Zr₂Nb₂In (space group P4/nmm, tetragonal); PBEsol with the coupling to phonons; linear specific heat coefficient 22.74 mJ/(mol K²)
CaWON₂ (space group Pna2₁, orthorhombic); r2SCAN; E_f -1.59 eV/atom
Zn₄(NH₂)₄ClF₃ (space group Cm, monoclinic); r2SCAN; K0 10 GPa
Pd2TiO6 (space group P21/m); r2SCAN; theoretical minimum direct energy gap 1.34 eV
Li₃B₂C₆ (space group Fmm2, orthorhombic); PBEsol; rigidity modulus 133 GPa; Young modulus 316 GPa
BaSiO₃ (space group P1̄, triclinic); r2SCAN; E_f -3.21 eV/atom [lab value: BaSiO3 (P212121): formation enthalpy = -1618 kJ/mol (298 K)]
RuB₄ (space group P4₂/nmc, tetragonal); HSE06; net magnetization 0.00 μB/atom
CeInNSe₂ (space group R3̄m, rhombohedral); HSE06; theoretical minimum direct energy gap 1.87 eV
ZrSiO₄ (space group I4₁/amd, tetragonal), start: r²SCAN; GW (G0W0 from r²SCAN); theoretical band-gap energy 7.30 eV [lab value: band gap = 7.1 eV (estimate from synchrotron-excited luminescence spectra)]
MgAl₂B₂ (space group P3̄m1, trigonal); r²SCAN+rVV10; net magnetization 0.00 μB/atom
Li₆MgCl₈ (space group P4̄2m, tetragonal); r2SCAN; K0 21 GPa
Rb₄Bi₄O₁₁F (space group P4/mmm, tetragonal); r²SCAN+rVV10; K0 110 GPa
Ag₃PS₄ (space group Pmn2₁, orthorhombic); Meep, on r²SCAN+rVV10 with the gap of HSE06; ER of the wire-grid polarizer (WGP) at 193 nm 37.7 dB; wire-grid polarizer transmittance at 193 nm 26 %
MgAs2 (space group I4122), (101) surface; r2SCAN; surface energy γ 0.74 J/m^2
WMo2O6 (space group P42/mnm), temperature: 300; Boltzmann equation in r²SCAN+U; mean fractional linewidth ⟨Γ/ω⟩ at T = 300 K from the r2SCAN+U phonon Boltzmann equation 0.84 %; off-diagonal share of the phonon thermal conductivity at 300 K in an r2SCAN+U BTE calculation 1.43 %
CaSnO3 (space group R-3), (01-12) surface; r2SCAN; surface energy γ 1.14 J/m^2